Simulation summary

ReFePtNi (Pmmm); DFT (PBE) (remark: not the ground state); density 15.71 g cm⁻³; mean distance to the closest neighbouring atom 2.588 Å; a 3.485 Å; cell parameter along the b axis 3.828 Å; c 3.928 Å; average nearest-neighbor distance at the 12-coordinate Re site 2.652 Å
PbWSe₄ (P2/m); rSCAN; theoretical band-gap energy 0.0 eV
InGaSeTe (R3m), under biaxial strain of -3% in the (0001) plane; PBE+D3(BJ); elastic strain energy 14.61 meV atom⁻¹; average in-plane stress (tensile positive) -2.729 GPa
TiSi2GeO8 (P-1); DFT-LDA; theoretical smallest direct gap 1.628 eV
Fe₂CoNi₅ (Pmmm), under biaxial strain of -0.8% in the (100) plane; DFT (PBE); theoretical band-gap energy 0.0 eV
Hf₃ReS₈ (Pmm2); DFT (PBE); density of states within about 0.4 eV of the Fermi energy 0.257 states/eV per atom
Sc₅In₂N₇ (C2/m), C2/m-ordered, unlike-pair fraction 33%; PET-OMat-S (machine-learned potential); ΔH_f -1.3 eV per atom
Re₃Fe₃Ni₂ (Amm2); DFT (PBE) (remark: doubtful: it includes the strain energy of another functional's geometry); ΔH_f 0.1 eV per atom
AuCu3-type LuGa₃; r2SCAN meta-GGA; elastic tensor component C44 47.77 GPa; ν (Hill average) 0.259; speed of sound (longitudinal, polycrystalline) 4.069 km/s; isotropic aggregate V_S 2.319 km/s; Debye temperature from elastic wave velocities 292.0 K [experiment: Debye temperature = 187 K (single crystal, Grüneisen-Bloch fit to resistivity)]
rhombohedral V₂O₃; DFT (PBE); maximum local spin moment 0.820 Bohr magnetons [experiment: ordered moment = 1.2 μB (for V)]
Mn₅Sb₃O₁₄ (P31m); PBE+U; a 8.874 Å; c 4.872 Å
Eu₄HgSnS₆ (P3̄m1); PET-OMat-S (machine-learned potential); mean atomic volume 25 Å³/atom
Ti3Ir3GeSi2 (P-6), +1% biaxial strain in the (0001) plane; DFT (PBEsol); ε_⊥ (normal to the (0001) plane) -0.877 %
Na₃RbF₄ (Imma), Imma-ordered, unlike-pair fraction 50%; DFT (PBE); mean atomic volume 17 Å³/atom
Li₂AlBZrO₆ (R3m); MACE-MPA-0 (machine-learned potential) (remark: without LO-TO splitting); highest optical phonon frequency at Γ 1085 1/cm
MoCrSi₂ (P2₁), -2.4% biaxial strain parallel to (001), zero out-of-plane strain; DFT (PBE); density of states within about 0.2 eV of the Fermi energy 0.732 states/eV per atom; spin polarization around the Fermi energy 15.54 %
PbIn (R3̄m), in the unit cell of HgIn; DFT (PBE); density of states within about 0.2 eV of the Fermi energy 0.500 states/eV per atom; Fermi velocity averaged over the Fermi surface 12.50 10⁵ m/s
Cd₇HgTe₈ (Cm); SevenNet-0 (machine-learned potential); incompressibility 35 GPa
PrRu₃B₂ (P6/mmm), under biaxial strain of -3% in the (0001) plane; DFT (PBEsol); density of states within about 0.2 eV of the Fermi energy 1.377 states/eV per atom; maximum local spin moment 0.150 Bohr magnetons; elastic strain energy 72.44 meV atom⁻¹; average in-plane stress (tensile positive) -15.24 GPa; spin polarization around the Fermi energy 9.92 %
Os2P2NI (Pc); r2SCAN meta-GGA (remark: doubtful: it includes the strain energy of another functional's geometry); ΔH_f 0.4 eV per atom
Ca₂RuO₄ (Cmce); DFT (PBE) (remark: doubtful: it includes the strain energy of another functional's geometry); ΔH_f -2.1 eV per atom
AuSbSSe (Amm2), at a pressure of 1 GPa; DFT (PBEsol); density of states within about 0.2 eV of the Fermi energy 0.237 states/eV per atom; Fermi velocity averaged over the Fermi surface 8.294 10⁵ m/s
Sn3Bi2 (Pn-3m), +4.5% uniaxial strain along [111]; DFT (PBE); theoretical band-gap energy 0.0 eV
Nb₃WO₈ (Cmmm), +1.5% biaxial strain parallel to (100), zero out-of-plane strain; SCAN; density of states within about 0.4 eV of the Fermi energy 0.412 states/eV per atom
BaCaHf₂O₆ (Amm2); DFT-LDA (remark: without LO-TO splitting); highest optical phonon frequency at Γ 822 1/cm
Ta₃TiSi₈ (C222), uniaxial [010] strain of -2.4%; WC; mean atomic volume 14 Å³/atom
8H-ZnS, under biaxial strain of -3% in the (0001) plane; DFT (PBE); mean atomic volume 19 Å³/atom [experiment: unstrained ZnS (8-layer polytype, P63mc): volume = 19.71 Å³/atom (diffraction)]
rocksalt InN (Fm3̄m); DFT-LDA; mean atomic volume 12 Å³/atom [experiment: InN (P63mc): volume = 15.39 Å³/atom (diffraction)]
CoAu2Ag (Pmm2), +1.5% biaxial strain in the (001) plane, other dimensions held; DFT (PBE) (remark: doubtful); density of states within about 0.2 eV of the Fermi energy 1.105 states/eV per atom; elastic strain energy 8.436 meV atom⁻¹
alpha-quartz-type GaAsO4 (P3121), -0.8% biaxial strain in the (10-10) plane; DFT (PBEsol); elastic strain energy 0.585 meV atom⁻¹; average in-plane stress (tensile positive) -0.597 GPa
GeSi₃O₈ (P3), under uniaxial strain of +1.6% in the [0001] direction, other dimensions fixed; DFT (PBEsol); m_e* 0.63 m_e
CdHgSeTe (P3m1), uniaxial [0001] strain of -1.5%; r2SCAN meta-GGA; mean atomic volume 32 Å³/atom